We ran PET-OMAD-S (machine-learned potential) on cubic TiAuIn [F-43m, #216] and found that its V/N is 20 Å³ per atom.
We ran MACE-MPA-0 (machine-learned potential) on KCl2 [I4/mmm] and found that its V/N is 36 Å³ per atom.
We ran SevenNet-0 (machine-learned potential) on triclinic InSn [P-1, #2] (remark: doubtful) and found that its V/N is 28 Å³ per atom.
When trigonal Ta2Zr2CN [P3m1, #156] is calculated with GGA-PBEsol, the V/N is 15 Å³ per atom.
When orthorhombic AuZn [Pmma, #51] is calculated with GGA-PBEsol, the V/N is 15 Å³ per atom. Experiment gives AuZn (Pm-3m) a volume of 15.48 Å³/atom (diffraction).
When orthorhombic KGaH2 [Cmcm, #63] is calculated with r²SCAN, the V/N is 18 Å³ per atom.
When Mg3Zn2Sn [P4/mmm] is calculated with r²SCAN, the V/N is 19 Å³ per atom.
We ran SCAN+rVV10 on cubic MgYPt2 [Fm-3m, #225] and found that its V/N is 18 Å³ per atom.
We ran SevenNet-l3i5 (machine-learned potential) on Li2CdSiSe2STe [Cm] (+1.6% biaxial strain in the (001) plane) and found that its V/N is 25 Å³ per atom.
We ran vdW-DF3-opt2 on MgCd2Zn2Te5 [I-4m2] and found that its V/N is 32 Å³ per atom.
We ran rev-vdW-DF2 on hexagonal GaBNAs [P-6m2, #187] (-0.5% biaxial strain in the (0001) plane) and found that its V/N is 16 Å³ per atom.
We ran HSE06 on Li2TlAsI6 [R-3] and found that its V/N is 38 Å³ per atom.
When hexagonal Ti4GaAlN2 [P-6m2, #187] is calculated with r2SCAN+SOC, the V/N is 13 Å³ per atom.
When cubic K2YO6I [Fm-3m, #225] is calculated with vdW-DF-cx, the V/N is 14 Å³ per atom.
When K3OI [Pm-3m] is calculated with TM, the V/N is 29 Å³ per atom. Experiment gives it a volume of 29.49 Å³/atom (diffraction).
We ran GGA-PBEsol on Pb7SnS8 [Fm-3m] and found that its V/N is 25 Å³ per atom.
When ZrRhPdCu [Pmmm] is calculated with r²SCAN, the V/N is 15 Å³ per atom.
When tetragonal Ge2Si [I41/amd, #141] (+2% biaxial strain in the (110) plane) is calculated with GGA-PBEsol, the V/N is 22 Å³ per atom.
When orthorhombic MgCd2Zn2S5 [Imm2, #44] (+1% biaxial strain in the (001) plane) is calculated with r²SCAN, the V/N is 23 Å³ per atom.
When tetragonal HgZn4Te5 [I-4m2, #119] (at 2 GPa) is calculated with HSE06, the V/N is 29 Å³ per atom.
We ran r²SCAN on tetragonal HfV2O4 [I41/amd, #141] and found that its V/N is 10 Å³ per atom.
When trigonal TiSnS3Te [P3m1, #156] is calculated with rVV10, the V/N is 24 Å³ per atom.
When tetragonal Ga2AlN3 [I-4m2, #119] (-0.75% biaxial strain in the (110) plane) is calculated with MS2, the V/N is 11 Å³ per atom.
We ran vdW-DF3-opt2 on GePTe3 [R-3] (-3% biaxial strain in the (0001) plane) and found that its V/N is 28 Å³ per atom.
We ran r2SCAN+SOC on tetragonal Au4CuSi [P4/mmm, #123] and found that its V/N is 17 Å³ per atom.
We ran r²SCAN on SnHf2SiO8 [Cmmm] and found that its V/N is 11 Å³ per atom.
When orthorhombic Bi2SiO5 [Cmc21, #36] (-3% uniaxial strain along [100]) is calculated with optB88-vdW, the V/N is 14 Å³ per atom.
We ran r²SCAN on cubic NaBaAs [F-43m, #216] and found that its V/N is 35 Å³ per atom.
When hexagonal Nb2AlN [P63/mmc, #194] is calculated with PET-OMat-S (machine-learned potential), the V/N is 14 Å³ per atom.
We ran PET-OMat-S+D3(BJ) (machine-learned potential) on monoclinic AlIn3S6 [Cm, #8] and found that its V/N is 28 Å³ per atom.
When orthorhombic Pb2Sb2O4BrCl [Amm2, #38] is calculated with MACE-MPA-0 (machine-learned potential), the V/N is 20 Å³ per atom.
We ran vdW-DF2 on body-centered cubic Nb (+0.75% uniaxial strain along [001]) and found that its V/N is 19 Å³ per atom. In experiments on unstrained Nb (Im-3m), the volume is 18.56 Å³/atom (diffraction).